{"compound": "rhombohedral CaHgO2", "space_group": "R-3m, #166", "system": "+1.5% uniaxial strain along [11-20]", "method": "HSE", "calculated lowest direct band-gap energy E_dir [eV]": 4.302, "total energy per atom referenced to zero strain [meV per atom]": 0.772, "uniaxial stress (tension positive) [GPa]": 1.156}
{"compound": "orthorhombic Ga2S2BrI", "space_group": "Pmm2, #25", "method": "r²SCAN+D3(BJ)", "lowest ω_opt(Γ) (< 0 if imaginary) [cm^-1]": 50.95}
{"compound": "trigonal Hf2TiPt9", "space_group": "P-3m1, #164", "method": "GGA-PBEsol", "cell volume per atom [Å³/atom]": 15.5}
{"compound": "rhombohedral Pd5In", "space_group": "R32, #155", "method": "r²SCAN", "cell volume per atom [Å³/atom]": 15.6}
{"compound": "Zr3PtSe8", "space_group": "P-3m1", "method": "BEEF-vdW", "calculated lowest direct band-gap energy E_dir [eV]": 1.050}
{"compound": "orthorhombic Mg2InRu3Ir3Sn3", "space_group": "Imm2, #44", "method": "GGA-PBEsol", "K_0 [GPa]": 192}
{"compound": "trigonal MgBeSbH", "space_group": "P3m1, #156", "method": "MACE-MPA-0 (machine-learned potential)", "ΔE_f [eV per atom]": -0.10}
{"compound": "orthorhombic MoW3", "space_group": "Immm, #71", "method": "HSEsol", "calculated band-gap energy [eV]": 0.00}
{"compound": "monoclinic Sn2Ge3C", "space_group": "Cm, #8", "method": "DFT-LDA", "remark": "doubtful: it includes the strain energy of another functional's geometry", "ΔE_f [eV per atom]": 0.36}
{"compound": "rhombohedral Rb2LuGaBr6", "space_group": "R-3, #148", "method": "PET-OMAD-S (machine-learned potential)", "remark": "without LO-TO splitting", "highest-frequency Γ mode without LO–TO splitting [cm^-1]": 157}
{"compound": "SrPt2ZnIn", "space_group": "I-4m2", "method": "PET-OMAD-S (machine-learned potential)", "K_0 [GPa]": 94}
{"compound": "tetragonal AlBN2", "space_group": "P-4m2, #115", "system": "+0.75% biaxial strain in the (110) plane", "method": "PET-MAD-S 1.6 (machine-learned potential)", "total energy per atom referenced to zero strain [meV per atom]": 1.368, "avg. in-plane stress (+ = tension) [GPa]": 3.579}
{"compound": "trigonal CdHg5Te6", "space_group": "P3m1, #156", "system": "+1.6% uniaxial strain along [0001], other dimensions held", "method": "CHGNet 0.3.0 (machine-learned potential)", "remark": "without LO-TO splitting", "highest-frequency Γ mode without LO–TO splitting [cm^-1]": 114}
{"compound": "trigonal MgZnSe2", "space_group": "P3m1, #156", "system": "-1% uniaxial strain along [0001]", "method": "MACE-MPA-0 (machine-learned potential)", "total energy per atom referenced to zero strain [meV per atom]": 0.566, "uniaxial stress (tension positive) [GPa]": -0.703}
{"compound": "rhombohedral NiTe", "space_group": "R-3m, #166", "system": "+2% uniaxial strain along [1-100], other dimensions held", "method": "HSE12s+SOC", "calculated band-gap energy [eV]": 0.00}
{"compound": "cubic ZrRuS", "space_group": "F-43m, #216", "method": "AM05", "mean density of states in a window of roughly ±0.2 eV centred on E_F [states/eV per atom]": 0.090}
{"compound": "cubic Ca3MgSe4", "space_group": "P-43m, #215", "method": "r²SCAN", "average lattice thermal conductivity at room temperature [W/mK]": 4.614, "mean κ_lat of the monoisotopic crystal at room temperature [W/mK]": 4.712}
{"compound": "Si2C3", "space_group": "C2/m", "method": "HSE12", "calculated band-gap energy [eV]": 2.01}
{"compound": "VZrCN", "space_group": "I41md", "method": "GGA-PBEsol", "cell volume per atom [Å³/atom]": 10.5}
{"compound": "rhombohedral MoHf2S6", "space_group": "R-3, #148", "method": "optB88-vdW", "remark": "doubtful: it includes the strain energy of another functional's geometry", "ΔE_f [eV per atom]": -1.38}
{"compound": "tetragonal TaNiIr2", "space_group": "I-4m2, #119", "method": "optB88-vdW", "remark": "doubtful: it includes the strain energy of another functional's geometry", "ΔE_f [eV per atom]": -0.44}
{"compound": "NiSbSe", "space_group": "Pmn21", "method": "PET-OMat-S (machine-learned potential)", "cell volume per atom [Å³/atom]": 19.8, "observed": "NiSbSe (P213): volume = 18.79 Å³/atom (diffraction)"}
{"compound": "tetragonal Tl4SbPBi2", "space_group": "I-4, #82", "system": "on the lattice of In4SbPBi2", "method": "HSE", "mean density of states in a window of roughly ±0.2 eV centred on E_F [states/eV per atom]": 0.057}
{"compound": "kotulskite (PdTe)", "system": "-1.5% uniaxial strain along [0001]", "method": "HISS", "remark": "without LO-TO splitting", "highest-frequency Γ mode without LO–TO splitting [cm^-1]": 198}
{"compound": "monoclinic Y4Hf3ZrBi4", "space_group": "C2/m, #12", "method": "GGA-PBEsol", "mean density of states in a window of roughly ±0.4 eV centred on E_F [states/eV per atom]": 0.924, "G_H [GPa]": 41.06, "Young's modulus (Voigt–Reuss–Hill average) [GPa]": 105.5, "ν (Hill average)": 0.285, "polycrystalline longitudinal sound velocity [km s⁻¹]": 3.713, "polycrystalline transverse sound velocity [km s⁻¹]": 2.035}
{"compound": "rhombohedral NiPtF6", "space_group": "R-3, #148", "system": "-1.5% biaxial strain in the (10-10) plane", "method": "PBEsol+U", "maximum local spin moment [Bohr magnetons]": 1.791}
{"compound": "rhombohedral Sc2SiS", "space_group": "R-3m, #166", "method": "BEEF-vdW", "cell volume per atom [Å³/atom]": 19.3}
{"compound": "purple plague (AuAl2)", "space_group": "Fm-3m, #225", "system": "+1.2% biaxial strain in the (001) plane", "method": "EAM (force field)", "remark": "without LO-TO splitting", "highest-frequency Γ mode without LO–TO splitting [cm^-1]": 211}
{"compound": "Pt3InSb", "space_group": "P-6m2", "system": "on the lattice of Ni3InSb", "method": "r²SCAN", "calculated band-gap energy [eV]": 0.00}
{"compound": "K3Ag3P2", "space_group": "R-3m", "method": "r²SCAN", "maximum zone-centre phonon frequency ω_max of the modelled cell [cm^-1]": 314.3}
{"compound": "monoclinic NaYAs2O7", "space_group": "C2, #5", "method": "WC", "remark": "doubtful", "harmonic mean of the directional hole effective masses [m₀]": 3.849}
{"compound": "orthorhombic CuAlSTe", "space_group": "I2_12_12_1, #24", "method": "PBEsol+D3", "remark": "doubtful: it includes the strain energy of another functional's geometry", "ΔE_f [eV per atom]": -0.48}